Simulation summary

Compound, Space group, Case, Functional, Remark, Result, measured
Sr2CoGe2O7, P-421m, -, hybrid DFT (HSE06), -, calculated widest gap near the Fermi level 3.356 eV; calculated gap between filled and empty levels 3.356 eV; largest spin moment on one atom 2.602 μB, "ordered moment = 2.81 μB (for Co, 2.5 K, neutron powder diffraction)"
Al2Mg3GeO8, Cm, "neutral O vacancy (site 3 of 8), 28 atoms per supercell", hybrid DFT (HSE06), -, calculated widest gap near the Fermi level 4.135 eV; calculated gap between filled and empty levels 4.135 eV, -
AlKS2, C2, "neutral K vacancy, 32 atoms per supercell", hybrid DFT (HSE06), -, calculated widest gap near the Fermi level 4.375 eV; calculated gap between filled and empty levels 0.000 eV, -
Zn3Cd2Mg3O8, Cm, "neutral Zn vacancy (site 2 of 3), 32 atoms per supercell", hybrid DFT (HSE06), -, calculated widest gap near the Fermi level 1.563 eV; calculated gap between filled and empty levels 0.328 eV; net spin moment of the cell 2 μB; largest spin moment on one atom 0.468 μB, -
RbVOBr4, C2, -, TM, -, calculated widest gap near the Fermi level 1.159 eV; calculated gap between filled and empty levels 0.907 eV, -
GeS2O8, C2/m, "N substitutional on O (site 2 of 3), 1-in-24 replacement", r2SCANh, -, calculated widest gap near the Fermi level 2.650 eV; calculated gap between filled and empty levels 2.650 eV; net spin moment of the cell 1 μB; largest spin moment on one atom 0.531 μB, -
magnesium tetraboride (MgB4), Pnma, -, M08-HX, -, calculated widest gap near the Fermi level 2.366 eV; calculated gap between filled and empty levels 2.366 eV, -
zinc blende ZnS, -, "Te substitutional on S, 1-in-16 replacement", hybrid DFT (HSE06), -, calculated widest gap near the Fermi level 3.079 eV; calculated gap between filled and empty levels 3.079 eV, "undoped ZnS (β, F-43m): band gap = 3.66 eV"
alpha-nickel molybdate, -, -, SCAN+rVV10, -, calculated widest gap near the Fermi level 2.396 eV; calculated gap between filled and empty levels 2.396 eV, band gap = 2.2 eV
α-As2Te3, C2/m, "Ga substituting for As (6-fold site), 1 in 12", evGW0@r2SCAN, -, calculated widest gap near the Fermi level 0.490 eV; calculated gap between filled and empty levels 0.490 eV, undoped As2Te3 (C2/m): band gap = 1.0 eV (298 K)
silver indium telluride (AgInTe2), P-4m2, -, hybrid DFT (HSE06), -, calculated widest gap near the Fermi level 0.725 eV; calculated gap between filled and empty levels 0.725 eV, AgInTe2 (I-42d): band gap = 1.0 eV
Cr2FeKO8, C2/m, "neutral Fe self-interstitial, 36 atoms per supercell", hybrid DFT (HSE06), not the ground state; doubtful, calculated widest gap near the Fermi level 1.046 eV, -